{"compound": "wurtzite beryllium telluride", "method": "DFT (r2SCAN)", "V/N [Å³ per atom]": 22.7}
{"compound": "B2 cesium auride", "system": "at 2 GPa", "lab value": "CsAu (Pm-3m) at ambient pressure: volume 38.60 Å³/atom (293 K, diffraction)", "method": "DFT (r2SCAN)", "V/N [Å³ per atom]": 35.2}
{"compound": "Ni2PdPtSi4", "space_group": "Pm", "system": "+1.2% biaxial strain in the (001) plane", "method": "PET-MAD-S 1.6 (machine-learned potential)", "V/N [Å³ per atom]": 13.6}
{"compound": "ordered SrHf0.5Ti0.5O3", "space_group": "P4/mmm", "system": "at 12 GPa", "method": "SevenNet-l3i5 (machine-learned potential)", "V/N [Å³ per atom]": 12.5}
{"compound": "NiCo2Ge6", "space_group": "P-3m1", "system": "at 9 GPa", "method": "MACE-MPA-0 (machine-learned potential)", "V/N [Å³ per atom]": 14.5}
{"compound": "MoW2NbS5Te3", "space_group": "Pm", "method": "rev-vdW-DF2", "V/N [Å³ per atom]": 20.9}
{"compound": "YGaN2", "space_group": "P4/mmm", "method": "DFT-PBE", "V/N [Å³ per atom]": 12.9}
{"compound": "EuLiB3S6", "space_group": "Cc", "method": "PBE+U", "V/N [Å³ per atom]": 21.5}
{"compound": "TaLaBa2O6", "space_group": "C2/m", "system": "+1% biaxial strain in the (001) plane", "method": "PET-MAD-S 1.6 (machine-learned potential)", "V/N [Å³ per atom]": 16.3}
{"compound": "rock-salt cadmium oxide", "lab value": "volume 12.94 Å³/atom (diffraction)", "method": "SCAN", "V/N [Å³ per atom]": 13.0}
{"compound": "Sn3HfO6", "space_group": "P4/mmm", "system": "at 4 GPa", "method": "DFT-PBEsol", "V/N [Å³ per atom]": 13.3}
{"compound": "NiBrI", "space_group": "R3m", "system": "+1.5% biaxial strain in the (0001) plane", "method": "rev-vdW-DF2", "V/N [Å³ per atom]": 26.0}